Calculated properties

HfNi4S4 [I-42m] / SevenNet-l3i5 (machine-learned potential) / volume per atom 16.5 Å3/atom
FeNi3 [I4/mmm] / EAM (force field) / volume per atom 11.1 Å3/atom [experiment: FeNi3 (Pm-3m): volume 11.14 Å³/atom (diffraction)]
rhombohedral Sn<sub>2</sub>Ge<sub>5</sub>Se<sub>7</sub> [R-3m], (0001) in-plane biaxial strain of +3% / MACE-MPA-0 (machine-learned potential) / volume per atom 24.5 Å3/atom
cubic C<sub>6</sub>N<sub>4</sub> [P-43m] / MACE-MPA-0+D3(BJ) (machine-learned potential) (remark: doubtful) / volume per atom 6.5 Å3/atom
rhombohedral Ru<sub>3</sub>Ti<sub>2</sub>Zr<sub>2</sub>N<sub>7</sub> [R3m] / r2SCAN / volume per atom 10.4 Å3/atom
CoNiGe2Si2 [R3m], +1% biaxial strain in the (0001) plane / r2SCAN / volume per atom 13.9 Å3/atom
B20 RuGe [P213] / PBEsol / volume per atom 14.1 Å3/atom
orthorhombic GaPtLaSi [Cmcm] / r2SCAN / volume per atom 20.6 Å3/atom